Relaxed structures from a DFT study of Au on Cd's site in CdSe (P63mc)

They can include metastable forms and reference structures, such as a clean host or a free molecule. Learned potentials proposed many of the starting structures, and made any amorphous part.

A periodic cell (AuCd47Se48, atomic moments summing to 0.7 μB), relaxed in r2SCAN+rVV10:
96
Lattice="0 0 14.0861 12.9489 7.476 0 0 14.9521 0" pbc="T T T"
Cd 2.183 6.248 0.015
Cd 6.493 6.247 0.007
Cd 10.763 6.226 0.002
Cd 8.693 9.933 0.005
Cd 4.321 10.009 0.005
Cd 10.862 13.618 0.001
Cd 6.494 13.691 0.009
Cd 8.629 17.401 0.003
Cd 12.94 17.441 0.008
Au 12.933 9.955 0.062
Se 4.306 2.492 2.641
Se 10.788 6.233 2.649
Se 8.64 9.964 2.648
Se 12.92 9.991 2.634
Se 2.157 13.739 2.637
Se 10.811 13.7 2.643
Se 8.635 17.439 2.648
Se 2.164 6.239 2.659
Se 6.477 6.234 2.652
Se 0.005 9.972 2.653
Se 4.323 9.983 2.65
Se 6.487 13.706 2.654
Cd 2.13 1.28 3.527
Cd 0.015 4.979 3.542
Cd 4.317 4.981 3.525
Cd 8.636 4.985 3.521
Cd 2.167 8.732 3.531
Cd 6.482 8.728 3.522
Cd 10.805 8.727 3.533
Cd 0.004 12.473 3.512
Cd 4.314 12.477 3.522
Cd 8.651 12.456 3.518
Cd 6.47 16.201 3.523
Cd 10.796 16.193 3.523
Se 2.161 1.249 6.173
Se 0.003 4.998 6.185
Se 4.322 4.987 6.171
Se 8.631 4.983 6.168
Se 2.163 8.729 6.177
Se 6.478 8.727 6.17
Se 10.783 8.717 6.177
Se 0.004 12.459 6.161
Se 4.315 12.464 6.17
Se 8.638 12.463 6.169
Se 6.475 16.2 6.17
Se 10.789 16.195 6.172
Cd 6.48 6.236 7.049
Cd 0 9.969 7.05
Cd 12.943 9.972 7.025
Cd 6.478 13.708 7.048
Cd 10.794 21.177 7.042
Cd 4.319 2.497 7.053
Cd 2.167 6.236 7.053
Cd 4.324 9.973 7.056
Cd 8.635 9.973 7.054
Cd 2.155 13.707 7.053
Cd 10.79 13.707 7.067
Cd 8.634 17.446 7.053
Se 4.322 2.495 9.698
Se 2.163 6.235 9.699
Se 6.48 6.235 9.695
Se 0.002 9.968 9.698
Se 4.326 9.975 9.705
Se 8.641 9.966 9.7
Se 12.923 9.969 9.667
Se 2.16 13.71 9.701
Se 6.484 13.704 9.698
Se 10.808 13.698 9.718
Se 8.636 17.438 9.702
Se 10.791 21.176 9.686
Cd 2.134 1.266 10.528
Cd 0.017 4.963 10.587
Cd 4.319 4.989 10.574
Cd 8.636 4.985 10.572
Cd 2.163 8.726 10.575
Cd 6.485 8.724 10.582
Cd 10.79 8.709 10.598
Cd 4.321 12.466 10.582
Cd 8.639 12.456 10.579
Cd 6.476 16.195 10.58
Cd 10.795 16.196 10.583
Cd 12.946 19.937 10.572
Se 2.066 1.348 13.176
Se 0.097 4.884 13.235
Se 4.34 5.003 13.218
Se 2.166 8.739 13.222
Se 6.483 8.748 13.228
Se 10.854 8.706 13.227
Se 8.657 12.437 13.226
Se 4.282 12.52 13.23
Se 10.803 16.135 13.232
Se 6.438 16.189 13.227
Se 8.624 19.897 13.217
Se 12.935 19.936 13.218
Cd 4.27 2.51 14.081
Cd 2.1 13.785 14.081

A periodic cell (AuCd47Se48, charge -1), relaxed in r2SCAN+rVV10:
96
Lattice="0 0 14.0861 12.9489 7.476 0 0 14.9521 0" pbc="T T T"
Cd 6.496 6.247 0.01
Cd 4.296 9.924 0.019
Cd 2.158 13.705 0.028
Cd 6.446 13.725 0.009
Cd 8.643 17.397 0.019
Cd 12.946 17.443 0.004
Cd 10.784 21.174 0.026
Cd 4.348 2.613 0.082
Cd 8.585 10.091 0.083
Se 12.948 9.97 2.372
Se 2.132 6.225 2.642
Se 10.82 13.701 2.641
Se 4.296 2.497 2.711
Se 6.477 6.235 2.662
Se 10.789 6.26 2.671
Se -0.001 9.975 2.657
Se 4.308 9.968 2.672
Se 8.651 9.973 2.712
Se 2.159 13.735 2.672
Se 6.471 13.711 2.662
Se 8.64 17.444 2.671
Cd 2.021 1.322 3.486
Cd 0.002 4.853 3.477
Cd 4.294 5.01 3.527
Cd 8.643 4.995 3.535
Cd 2.147 8.701 3.534
Cd 6.478 8.729 3.542
Cd 10.926 8.798 3.488
Cd -0.001 12.475 3.512
Cd 4.306 12.47 3.537
Cd 8.656 12.487 3.525
Cd 6.47 16.206 3.541
Cd 10.801 16.176 3.534
Se 2.148 1.254 6.148
Se 0.001 4.973 6.14
Se 10.801 8.729 6.149
Se 4.315 5.007 6.182
Se 8.631 4.984 6.188
Se 2.155 8.719 6.188
Se 6.473 8.725 6.193
Se 0.001 12.461 6.168
Se 4.318 12.46 6.19
Se 8.635 12.483 6.18
Se 6.475 16.202 6.192
Se 10.795 16.196 6.188
Cd 4.301 2.504 7.027
Cd 10.796 6.244 7.037
Cd 8.648 9.98 7.027
Cd 2.154 13.722 7.038
Cd 0.001 2.498 7.065
Cd 2.135 6.219 7.064
Cd 6.478 6.234 7.074
Cd 0.001 9.975 7.064
Cd 4.311 9.966 7.07
Cd 6.473 13.71 7.075
Cd 10.816 13.695 7.063
Cd 8.639 17.442 7.068
Se -0.001 2.521 9.693
Se 4.312 2.508 9.673
Se 2.136 6.22 9.707
Se 6.479 6.24 9.72
Se -0.001 9.973 9.71
Se 4.312 9.968 9.716
Se 8.636 9.983 9.672
Se 2.154 13.71 9.685
Se 6.469 13.716 9.721
Se 10.812 13.697 9.707
Se 8.634 17.445 9.714
Se 10.793 21.181 9.684
Cd 2.144 1.257 10.565
Cd 4.307 4.989 10.582
Cd 8.643 4.99 10.591
Cd 2.154 8.71 10.588
Cd 6.491 8.741 10.587
Cd 10.804 8.728 10.56
Cd 0 12.472 10.583
Cd 4.303 12.467 10.591
Cd 8.642 12.464 10.582
Cd 6.456 16.217 10.586
Cd 10.793 16.187 10.586
Cd -0.001 4.996 10.719
Se 4.301 5.062 13.225
Se 2.138 8.684 13.23
Se 6.491 8.745 13.234
Se 10.569 8.666 13.179
Se 4.311 12.421 13.235
Se 8.641 12.539 13.226
Se 2.35 16.153 13.186
Se 6.445 16.223 13.233
Se 10.803 16.164 13.229
Se 8.629 19.894 13.234
Se 12.947 19.938 13.226
Se 12.945 12.171 13.298
Au 12.931 9.136 13.555
Cd 2.008 6.153 14.06
Cd 10.935 13.634 14.058

A periodic cell (AuCd23Se24, charge -1), relaxed in HSE06:
48
Lattice="8.6326 0 -7.0431 -4.3163 7.476 -7.0431 4.3163 7.476 7.0431" pbc="T T T"
Cd 4.325 4.991 -10.569
Cd 2.183 8.739 -10.559
Cd 6.435 8.734 -10.561
Se 4.307 4.971 -7.919
Se 2.133 8.706 -7.904
Se 6.454 8.705 -7.906
Cd 2.141 6.204 -7.054
Cd 6.504 6.193 -7.056
Cd -2.175 6.263 -7.076
Cd 8.612 9.966 -7.055
Au 8.614 2.472 -6.99
Cd 4.292 9.953 -7.047
Se 4.315 2.483 -4.405
Se 8.626 2.491 -4.393
Se -2.158 6.237 -4.417
Se 2.158 6.22 -4.405
Se 6.482 6.224 -4.396
Se -0.013 9.961 -4.404
Se 4.312 9.962 -4.394
Se 8.634 9.972 -4.406
Se 6.472 13.708 -4.395
Cd 2.154 1.254 -3.492
Cd 8.643 4.948 -3.514
Cd -0.013 4.986 -3.497
Cd 4.323 4.973 -3.524
Cd 2.143 8.716 -3.532
Cd 6.482 8.715 -3.526
Cd 10.79 8.715 -3.482
Cd 4.313 12.463 -3.53
Se 2.103 1.254 -0.879
Se -0.023 4.926 -0.882
Se 4.294 4.971 -0.874
Se 8.621 4.974 -0.859
Se 2.135 8.707 -0.886
Se 6.456 8.716 -0.88
Se 10.801 8.729 -0.87
Se 4.294 12.438 -0.882
Se -0.02 12.454 -0.888
Cd 4.25 2.453 -0.023
Cd 2.088 6.19 -0.033
Cd 6.453 6.219 -0.012
Cd 10.779 6.268 -0.012
Cd 4.29 9.945 0.004
Cd 8.654 9.935 -0.017
Se 2.145 6.235 2.627
Se 6.467 6.232 2.638
Se 4.308 9.967 2.636
Cd 4.3 4.984 3.5

A periodic cell (AuCd23Se24, net moment 1 μB), relaxed in HSE06:
48
Lattice="8.6326 0 -7.0431 -4.3163 7.476 -7.0431 4.3163 7.476 7.0431" pbc="T T T"
Cd 4.319 4.988 -10.57
Cd 2.184 8.738 -10.547
Cd 6.456 8.714 -10.543
Se 4.284 4.983 -7.921
Se 2.104 8.736 -7.9
Se 6.441 8.725 -7.897
Cd 4.372 2.497 -7.04
Au 8.643 2.485 -6.982
Cd 2.125 6.225 -7.042
Cd 6.434 6.236 -7.029
Cd 8.629 9.941 -7.043
Cd 4.282 9.989 -7.039
Se 4.321 2.473 -4.394
Se 8.652 2.513 -4.39
Se -2.163 6.231 -4.406
Se 2.137 6.217 -4.394
Se 6.461 6.224 -4.382
Se -0.019 9.952 -4.403
Se 4.31 9.966 -4.391
Se 8.636 9.969 -4.396
Se 6.481 13.726 -4.404
Cd -0.023 4.974 -3.504
Cd 4.302 4.972 -3.525
Cd 8.622 4.979 -3.496
Cd 2.146 8.714 -3.53
Cd 6.476 8.719 -3.526
Cd 4.318 12.469 -3.545
Se 2.041 1.188 -0.88
Se -0.106 4.909 -0.866
Se 4.265 4.957 -0.874
Se 2.146 8.668 -0.879
Se 6.525 8.706 -0.878
Se 10.898 8.779 -0.916
Se -0.015 12.425 -0.896
Se 4.305 12.432 -0.899
Se 8.644 5.024 -0.848
Cd 4.207 2.454 -0.006
Cd 2.069 6.163 -0.007
Cd 6.432 6.206 -0.01
Cd 10.834 6.27 -0.005
Cd 4.327 9.928 -0.044
Cd 2.146 13.658 -0.009
Se 2.138 6.232 2.643
Se 6.462 6.222 2.634
Se 4.337 9.979 2.598
Cd 4.301 4.974 3.497
Cd 2.192 8.739 3.473
Cd 6.462 8.711 3.523

A periodic cell (AuCd23Se24, charge +1, net moment 2 μB), relaxed in HSE06 with forces of up to 0.12 eV/Å left:
48
Lattice="8.6326 0 -7.0431 -4.3163 7.476 -7.0431 4.3163 7.476 7.0431" pbc="T T T"
Cd 4.315 4.986 -10.568
Se 6.451 8.743 -7.953
Se 4.307 4.98 -7.92
Se 2.144 8.73 -7.925
Cd 4.35 2.502 -7.025
Cd 2.151 6.224 -7.035
Cd 6.428 6.263 -7.03
Cd 4.305 9.982 -7.019
Cd 8.634 9.953 -7.038
Cd 6.507 13.691 -7.044
Se 8.611 2.554 -4.479
Se 4.311 2.495 -4.382
Se -2.143 6.223 -4.374
Se 2.132 6.224 -4.378
Se 6.457 6.249 -4.394
Se -0.001 9.964 -4.414
Se 4.316 9.973 -4.386
Se 8.645 9.961 -4.383
Se 6.484 13.72 -4.405
Cd -2.16 8.728 -3.559
Cd 6.463 1.249 -3.525
Cd 0.001 4.954 -3.478
Cd 4.307 4.996 -3.527
Cd 8.617 5.034 -3.512
Cd 2.158 8.72 -3.52
Cd 6.476 8.734 -3.514
Cd 0.01 12.448 -3.525
Cd 4.322 12.469 -3.529
Se 2.081 1.203 -0.87
Se 4.294 4.972 -0.88
Se 8.637 5.002 -0.874
Se 2.156 8.697 -0.872
Se 6.519 8.712 -0.869
Se 0.008 12.437 -0.878
Se 4.326 12.448 -0.884
Se -0.046 4.931 -0.779
Se 10.896 8.758 -0.849
Au 0.049 2.49 0.002
Cd 4.275 2.483 -0.013
Cd 2.157 6.222 0.03
Cd 6.456 6.22 0
Cd 4.335 9.953 -0.021
Cd 2.171 13.655 0.012
Se 6.475 6.22 2.64
Se 4.336 9.972 2.629
Se 2.165 6.238 2.672
Cd 2.193 8.739 3.501
Cd 6.471 8.7 3.509

A periodic cell (AuCd23Se24, charge +3), relaxed in HSE06:
48
Lattice="8.6326 0 -7.0431 -4.3163 7.476 -7.0431 4.3163 7.476 7.0431" pbc="T T T"
Cd 2.057 8.628 -10.425
Se 4.295 4.939 -7.965
Se 6.381 8.648 -8.025
Se 2.15 8.696 -7.86
Cd 8.526 9.888 -7.158
Cd 2.159 6.213 -7.035
Cd 6.356 6.209 -6.978
Cd 0.024 9.949 -6.99
Cd 4.305 9.946 -7.049
Cd 6.474 13.246 -6.86
Se 7.383 2.794 -6.225
Se -2.193 6.174 -4.465
Se 8.561 9.971 -4.489
Se 4.348 2.486 -4.404
Se 2.189 6.233 -4.407
Se 6.426 6.249 -4.392
Se -0.008 9.957 -4.381
Se 4.291 9.975 -4.423
Se 6.479 13.696 -4.348
Se 8.533 2.58 -4.216
Cd 0.015 4.991 -3.721
Cd -2.077 8.612 -3.609
Cd 6.424 8.737 -3.583
Cd 4.308 4.983 -3.501
Cd 8.584 5.184 -3.452
Cd 2.165 8.716 -3.524
Cd 4.317 12.421 -3.503
Cd 8.641 12.416 -3.549
Se -0.076 5.088 -1.015
Se 2.299 1.075 -0.929
Se 4.31 4.916 -0.882
Se 8.59 4.983 -0.857
Se 6.42 8.59 -0.947
Se 2.107 8.673 -0.87
Se -0.032 12.401 -0.947
Se 4.354 12.407 -0.88
Au 0.671 2.82 -0.665
Cd 2.189 6.175 -0.057
Cd 4.299 9.909 -0.099
Cd 2.142 13.485 -0.024
Cd 6.417 6.156 0.066
Cd 8.11 10.145 0.131
Se 2.142 6.175 2.591
Se 4.39 9.956 2.578
Se 6.483 6.178 2.664
Cd 2.154 8.731 2.784
Cd 4.311 4.977 3.463
Cd 6.504 8.647 3.458

A periodic cell (AuCd23Se24, charge +2, net moment 1 μB), relaxed in HSE06:
48
Lattice="8.6326 0 -7.0431 -4.3163 7.476 -7.0431 4.3163 7.476 7.0431" pbc="T T T"
Cd 1.911 8.596 -10.291
Se 6.405 8.773 -8.064
Se 4.295 4.946 -7.928
Se 2.194 8.701 -7.747
Cd 6.315 6.348 -7.057
Cd 2.145 6.175 -6.99
Cd 0.034 9.994 -7
Cd 4.346 10.036 -7.006
Cd 6.492 13.413 -6.862
Cd 4.514 2.622 -6.79
Se 7.39 1.788 -6.546
Se 8.526 9.97 -4.53
Se 8.301 2.364 -4.433
Se -2.26 6.165 -4.426
Se 2.126 6.228 -4.367
Se 6.351 6.266 -4.432
Se -0.078 9.936 -4.375
Se 4.303 9.929 -4.372
Se 6.391 13.665 -4.305
Se 4.231 2.476 -4.232
Cd 8.491 5.035 -3.658
Cd -2.246 8.649 -3.672
Cd -0.051 5.015 -3.602
Cd 4.253 4.996 -3.464
Cd 2.115 8.718 -3.512
Cd 6.461 8.714 -3.461
Cd 4.237 12.381 -3.47
Cd 8.576 12.398 -3.516
Se 8.655 5.012 -0.99
Se -0.084 5.216 -0.965
Se -0.036 12.472 -0.964
Se 2.304 1.122 -0.916
Se 4.311 12.446 -0.85
Se 4.357 4.994 -0.848
Se 2.248 8.776 -0.847
Se 6.762 8.756 -0.838
Au 0.693 2.931 -0.716
Cd -0.032 9.951 -0.163
Cd 2.186 6.243 -0.101
Cd 4.522 9.949 -0.058
Cd 6.516 6.257 -0.037
Cd 2.108 13.584 0.017
Se 2.091 6.141 2.563
Se 6.453 6.154 2.596
Se 4.336 9.971 2.612
Cd 2.112 8.709 2.715
Cd 4.283 4.968 3.435
Cd 6.399 8.595 3.493

A periodic cell (AuCd23Se24, charge +3), relaxed in DD-RSH-CAM with forces of up to 0.15 eV/Å left:
48
Lattice="8.6326 0 -7.0431 -4.3163 7.476 -7.0431 4.3163 7.476 7.0431" pbc="T T T"
Cd 2.059 8.626 -10.423
Se 4.298 4.937 -7.965
Se 6.378 8.648 -8.03
Se 2.152 8.698 -7.858
Cd 8.522 9.89 -7.16
Cd 2.161 6.215 -7.035
Cd 6.352 6.212 -6.976
Cd 0.02 9.943 -6.99
Cd 4.305 9.947 -7.048
Cd 6.475 13.264 -6.866
Se 7.384 2.807 -6.224
Se -2.194 6.173 -4.465
Se 8.56 9.972 -4.489
Se 4.357 2.485 -4.408
Se 2.189 6.232 -4.405
Se 6.426 6.249 -4.391
Se -0.009 9.956 -4.38
Se 4.291 9.976 -4.422
Se 6.48 13.697 -4.349
Se 8.53 2.582 -4.233
Cd 0.013 4.991 -3.72
Cd -2.082 8.613 -3.615
Cd 6.424 8.737 -3.583
Cd 4.309 4.981 -3.501
Cd 8.583 5.183 -3.453
Cd 2.165 8.716 -3.521
Cd 4.318 12.422 -3.501
Cd 8.641 12.417 -3.548
Se -0.087 5.085 -1.008
Se 2.294 1.069 -0.922
Se 4.308 4.912 -0.881
Se 8.592 4.983 -0.858
Se 6.422 8.587 -0.947
Se 2.105 8.671 -0.863
Se -0.033 12.403 -0.946
Se 4.357 12.405 -0.877
Au 0.671 2.826 -0.669
Cd 2.187 6.172 -0.056
Cd 4.301 9.907 -0.098
Cd 2.144 13.486 -0.026
Cd 6.417 6.153 0.065
Cd 8.121 10.138 0.125
Se 2.142 6.173 2.592
Se 4.395 9.954 2.582
Se 6.484 6.178 2.664
Cd 2.154 8.731 2.786
Cd 4.312 4.976 3.464
Cd 6.511 8.645 3.464

A periodic cell (AuCd23Se24, charge +2, net moment 1 μB), relaxed in DD-RSH-CAM:
48
Lattice="8.6326 0 -7.0431 -4.3163 7.476 -7.0431 4.3163 7.476 7.0431" pbc="T T T"
Cd 1.908 8.594 -10.288
Se 6.401 8.776 -8.07
Se 4.295 4.943 -7.927
Se 2.198 8.701 -7.743
Cd 6.314 6.352 -7.058
Cd 2.146 6.174 -6.99
Cd 0.035 9.991 -7
Cd 4.346 10.039 -7.004
Cd 6.492 13.43 -6.869
Cd 4.522 2.618 -6.794
Se 7.395 1.783 -6.541
Se 8.523 9.971 -4.532
Se 8.296 2.36 -4.445
Se -2.263 6.165 -4.426
Se 2.126 6.228 -4.365
Se 6.351 6.265 -4.432
Se -0.079 9.935 -4.373
Se 4.303 9.928 -4.37
Se 6.391 13.667 -4.308
Se 4.232 2.476 -4.235
Cd 8.49 5.03 -3.661
Cd -2.251 8.65 -3.678
Cd -0.054 5.018 -3.601
Cd 4.254 4.996 -3.464
Cd 2.115 8.718 -3.509
Cd 6.461 8.714 -3.46
Cd 4.238 12.381 -3.469
Cd 8.574 12.397 -3.515
Se 8.659 5.014 -0.994
Se -0.091 5.215 -0.961
Se -0.039 12.475 -0.964
Se 2.302 1.118 -0.912
Se 4.356 4.993 -0.846
Se 2.25 8.778 -0.839
Se 6.769 8.757 -0.836
Se 4.312 12.445 -0.849
Au 0.694 2.932 -0.719
Cd -0.034 9.952 -0.166
Cd 2.182 6.242 -0.101
Cd 4.527 9.949 -0.055
Cd 6.519 6.256 -0.039
Cd 2.108 13.582 0.017
Se 2.089 6.14 2.564
Se 6.454 6.152 2.594
Se 4.338 9.972 2.619
Cd 2.111 8.71 2.714
Cd 4.283 4.968 3.435
Cd 6.402 8.593 3.495

A periodic cell (AuCd23Se24, charge -1), relaxed in DD-RSH-CAM:
48
Lattice="8.6326 0 -7.0431 -4.3163 7.476 -7.0431 4.3163 7.476 7.0431" pbc="T T T"
Cd 4.325 4.991 -10.569
Cd 2.181 8.738 -10.558
Cd 6.437 8.732 -10.56
Se 4.306 4.972 -7.919
Se 2.133 8.706 -7.903
Se 6.455 8.705 -7.905
Cd 2.141 6.204 -7.054
Cd 6.502 6.194 -7.055
Cd 8.613 9.966 -7.055
Au 8.614 2.473 -6.99
Cd 4.292 9.953 -7.047
Se 4.314 2.483 -4.404
Se 8.626 2.492 -4.382
Se -2.157 6.236 -4.417
Se 2.158 6.22 -4.405
Se 6.481 6.225 -4.394
Se -0.012 9.961 -4.403
Se 4.312 9.962 -4.394
Se 8.634 9.972 -4.406
Se 6.471 13.707 -4.394
Cd 2.153 1.253 -3.494
Cd 8.642 4.95 -3.513
Cd -0.013 4.985 -3.498
Cd 4.322 4.972 -3.524
Cd 2.143 8.715 -3.532
Cd 6.482 8.716 -3.526
Cd 10.79 8.716 -3.484
Cd 4.312 12.462 -3.531
Se 2.11 1.249 -0.882
Se -0.024 4.935 -0.885
Se 4.296 4.972 -0.874
Se 8.621 4.974 -0.858
Se 2.135 8.708 -0.886
Se 6.456 8.717 -0.88
Se 10.794 8.725 -0.873
Se 4.294 12.437 -0.883
Se -0.02 12.453 -0.888
Cd 4.251 2.454 -0.023
Cd 2.09 6.191 -0.032
Cd 6.454 6.22 -0.012
Cd 10.779 6.266 -0.011
Cd 4.29 9.945 0.003
Cd 8.653 9.936 -0.017
Cd 2.142 13.737 -0.033
Se 2.145 6.236 2.627
Se 6.467 6.231 2.637
Se 4.308 9.967 2.634
Cd 4.299 4.984 3.501

A periodic cell (AuCd23Se24, net moment 1 μB), relaxed in DD-RSH-CAM:
48
Lattice="8.6326 0 -7.0431 -4.3163 7.476 -7.0431 4.3163 7.476 7.0431" pbc="T T T"
Cd 4.319 4.988 -10.57
Cd 2.184 8.738 -10.547
Cd 6.456 8.714 -10.543
Se 4.284 4.983 -7.921
Se 2.104 8.736 -7.9
Se 6.441 8.725 -7.897
Cd 4.372 2.497 -7.04
Au 8.643 2.485 -6.982
Cd 2.125 6.225 -7.042
Cd 6.434 6.236 -7.029
Cd 8.629 9.941 -7.043
Cd 4.282 9.989 -7.039
Se 4.321 2.473 -4.394
Se 8.652 2.513 -4.39
Se -2.163 6.231 -4.406
Se 2.137 6.217 -4.394
Se 6.461 6.224 -4.382
Se -0.019 9.952 -4.403
Se 4.31 9.966 -4.391
Se 8.636 9.969 -4.396
Se 6.481 13.726 -4.404
Cd -0.023 4.974 -3.504
Cd 4.302 4.972 -3.525
Cd 8.622 4.979 -3.496
Cd 2.146 8.714 -3.53
Cd 6.476 8.719 -3.526
Cd 4.318 12.469 -3.545
Se 2.041 1.188 -0.88
Se -0.106 4.909 -0.866
Se 4.265 4.957 -0.874
Se 2.146 8.668 -0.879
Se 6.525 8.706 -0.878
Se 10.898 8.779 -0.916
Se -0.015 12.425 -0.896
Se 4.305 12.432 -0.899
Se 8.644 5.024 -0.848
Cd 4.207 2.454 -0.006
Cd 2.069 6.163 -0.007
Cd 6.432 6.206 -0.01
Cd 10.834 6.27 -0.005
Cd 4.327 9.928 -0.044
Cd 2.146 13.658 -0.009
Se 2.138 6.232 2.643
Se 6.462 6.222 2.634
Se 4.337 9.979 2.598
Cd 4.301 4.974 3.497
Cd 2.192 8.739 3.473
Cd 6.462 8.711 3.523

A periodic cell (AuCd23Se24, charge +1, net moment 2 μB), relaxed in DD-RSH-CAM with forces of up to 0.15 eV/Å left:
48
Lattice="8.6326 0 -7.0431 -4.3163 7.476 -7.0431 4.3163 7.476 7.0431" pbc="T T T"
Se 6.45 8.745 -7.957
Se 4.305 4.982 -7.921
Se 2.145 8.731 -7.925
Cd 4.346 2.508 -7.022
Cd 2.15 6.225 -7.034
Cd 6.422 6.268 -7.03
Cd 4.305 9.983 -7.017
Cd 8.634 9.952 -7.038
Cd 6.51 13.687 -7.041
Se 8.606 2.556 -4.478
Se 4.31 2.496 -4.38
Se -2.143 6.221 -4.372
Se 2.131 6.225 -4.377
Se 6.455 6.25 -4.394
Se 0.001 9.964 -4.415
Se 4.316 9.973 -4.384
Se 8.645 9.96 -4.382
Se 6.484 13.718 -4.404
Cd -2.156 8.727 -3.563
Cd 6.457 1.246 -3.525
Cd 0.001 4.951 -3.479
Cd 4.306 4.997 -3.527
Cd 8.616 5.039 -3.513
Cd 2.158 8.72 -3.52
Cd 6.475 8.735 -3.513
Cd 0.012 12.447 -3.525
Cd 4.321 12.469 -3.528
Cd 8.631 12.461 -3.525
Se 2.085 1.195 -0.873
Se 4.295 4.971 -0.881
Se 8.639 5.004 -0.875
Se 2.156 8.695 -0.872
Se 6.521 8.711 -0.869
Se 0.01 12.436 -0.879
Se 4.328 12.447 -0.885
Se -0.051 4.935 -0.776
Se 10.895 8.76 -0.848
Au 0.056 2.49 0
Cd 4.276 2.483 -0.013
Cd 2.161 6.221 0.033
Cd 6.455 6.22 0.001
Cd 4.336 9.953 -0.023
Cd 2.173 13.65 0.013
Se 6.476 6.218 2.64
Se 4.338 9.972 2.626
Se 2.166 6.238 2.675
Cd 2.195 8.741 3.496
Cd 6.471 8.698 3.506

A periodic cell (AuCd23Se24, charge +2, net moment 3 μB), relaxed in DD-RSH-CAM:
48
Lattice="8.6326 0 -7.0431 -4.3163 7.476 -7.0431 4.3163 7.476 7.0431" pbc="T T T"
Cd 2.125 8.69 -10.562
Se 4.304 4.978 -7.923
Se 2.154 8.733 -7.925
Se 6.48 8.701 -7.916
Cd 4.29 2.515 -7.008
Au 8.596 2.484 -6.993
Cd 2.155 6.229 -7.034
Cd 6.455 6.199 -7.048
Cd 4.325 9.967 -7.01
Cd 6.487 13.688 -7.041
Se 8.641 2.467 -4.454
Se 4.306 2.492 -4.366
Se -2.157 6.226 -4.368
Se 2.154 6.233 -4.386
Se 6.482 6.227 -4.419
Se 0.009 9.972 -4.395
Se 4.322 9.972 -4.382
Se 8.635 9.963 -4.387
Se 6.473 13.703 -4.41
Cd 0.011 4.954 -3.576
Cd 4.323 5.001 -3.538
Cd 8.629 5.013 -3.523
Cd -2.109 8.706 -3.508
Cd 2.168 8.723 -3.521
Cd 6.479 8.72 -3.527
Cd 0.017 12.455 -3.516
Cd 4.314 12.464 -3.52
Cd 8.619 12.453 -3.526
Se 0.034 4.862 -0.873
Se 4.326 4.995 -0.894
Se 8.632 4.982 -0.888
Se 2.146 8.688 -0.877
Se 6.492 8.712 -0.884
Se 10.833 8.77 -0.856
Se -0.001 12.457 -0.872
Se 4.295 12.496 -0.873
Se 2.072 1.336 -0.827
Cd 4.348 2.543 0.022
Cd 2.204 6.225 0.034
Cd 6.473 6.234 0.022
Cd 0.013 9.966 0.008
Cd 4.314 9.972 -0.048
Cd 2.132 13.693 0.033
Se 4.308 9.962 2.604
Se 2.166 6.225 2.669
Se 6.476 6.242 2.665
Cd 2.168 8.732 3.484
Cd 6.439 8.732 3.498
